Formula, Symmetry, Case, experiment, Functional, Remark, Calculated E_gap [eV]
Ta2Br5Cl3, Cm, -, -, r²SCANh, -, 1.84
Zr2CO, P4/mmm, "(110) surface, 6.9 Å film", -, DFT-PBEsol, -, 0.00
MgZnBr4, P2/m, -, -, DFT-PBE, -, 3.32
Li4Cd2SiGeO8, Pm, -, -, DFT-PBEsol, -, 2.65
WC-type NbN, -, -, "NbN (δ, cubic, Fm-3m): band gap 0 eV (a metal, no gap)", DFT-r2SCAN, -, 0.00
In2SeS, R3m, "ultrathin sheet, 4 layers", -, HSE06@PBE, -, 1.36
NaInO2(10-10) surface, R-3m, 5.7 Å film, "bulk NaInO2 (rhombohedral delafossite, R-3m): band gap 3.9 eV (powder, diffuse reflectance spectroscopy)", HSE06@PBE, -, 2.09
Y2CoAgSb2(11-20) surface, R3m, 9.1 Å film, -, DFT-PBEsol, doubtful: the gap is so narrow that the bands may be crossed or inverted, 0.13